Computed values

According to HSE03, Ru<sub>2</sub>ZnMo<sub>3</sub>V<sub>6</sub> (space group #71) has a calculated bandgap of 0.00 eV.

At the SCAN+rVV10 level, SnZnRh (space group #216) shows a calculated bandgap of 0.00 eV.

According to rVV10, LiH2N (space group P-421m) has a calculated bandgap of 3.35 eV.

At the WC level, BeNaSb (space group #129) (on the lattice of NaBeAs) shows a calculated bandgap of 0.40 eV.

In the lab, unstrained LaScO3 (Pnma) shows a band gap of 6.0 eV (onset of optical conductivity). According to DD-r2SCANH, LaScO3 (space group R3c) (on the lattice of YScO3) has a calculated bandgap of 6.89 eV.

According to DFT (PBEsol), CdPbSSe (space group #12) has a calculated bandgap of 0.55 eV.

Measurements on SnRb2Cl6 (Fm-3m) find an optical gap of 4.42 eV (powder, diffuse reflectance). According to DD-PBE0, vacancy-ordered double perovskite SnRb<sub>2</sub>Cl<sub>6</sub> (space group #225) has a calculated bandgap of 5.64 eV.

At the r2SCAN meta-GGA level, GaRhIrTi (space group #119) shows a calculated bandgap of 0.00 eV.

Experiment gives unstrained TaGaO4 (P2/c) a band gap of 4.61 eV (powder, diffuse reflectance). According to HSE06 hybrid DFT, TaGaO<sub>4</sub> (space group #65) (+1% uniaxial strain along [100]) has a calculated bandgap of 3.52 eV.

Experimentally, unstrained CdS (P63mc) has a band gap of 2.42 eV. According to mBJ, rock-salt CdS (space group Fm-3m) (+1% uniaxial strain along [110], other dimensions held) has a calculated bandgap of 1.67 eV.

At the CAM-B3LYP level, MgCaSrS<sub>3</sub> (space group #15) shows a calculated bandgap of 6.57 eV.

According to HSE06 hybrid DFT, MgGa2SiN4 (space group Pmm2) has a calculated bandgap of 2.87 eV.

At the HSEsol level, C15 Cr<sub>2</sub>Nb shows a calculated bandgap of 0.00 eV.

At the ωB97X level, MgNaBN<sub>2</sub> (space group #119) (-1.5% uniaxial strain along [001]) shows a calculated bandgap of 7.32 eV.

According to DD-r2SCANH, MgHgS2 (space group R3m) has a calculated bandgap of 1.96 eV.

In experiments on unstrained Si3N4 (amorphous), the band gap is 5.0 eV (approximate value). At the SG4 level, β-Si<sub>3</sub>N<sub>4</sub> (space group #176) (+2% uniaxial strain along [0001], other dimensions held) shows a calculated bandgap of 3.79 eV.

At the r2SCAN0 level, V<sub>2</sub>YLaO<sub>8</sub> (space group #82) shows a calculated bandgap of 5.65 eV.

According to PBE0, GaAlNaLiS<sub>4</sub> (space group #82) has a calculated bandgap of 5.10 eV.

At the DD-r2SCANH level, PBiO<sub>5</sub> (space group #15) shows a calculated bandgap of 3.42 eV.

According to DFT (PBEsol), CuZnCa<sub>4</sub>O<sub>6</sub> (space group #12) has a calculated bandgap of 0.38 eV.

At the optB86b-vdW level, Pd<sub>3</sub>PtSr<sub>2</sub> (space group #166) (+1.6% biaxial strain in the (10-10) plane) shows a calculated bandgap of 0.00 eV.

According to r2SCAN50, CdMgO<sub>2</sub> (space group #122) has a calculated bandgap of 5.74 eV.

At the HSE06 hybrid DFT level, Pt<sub>2</sub>Mn (space group #71) (remark: not the ground state) shows a calculated bandgap of 0.00 eV.

At the HSE06 hybrid DFT level, Co<sub>2</sub>Cr (space group #12) (on the lattice of CrRh2) shows a calculated bandgap of 0.00 eV.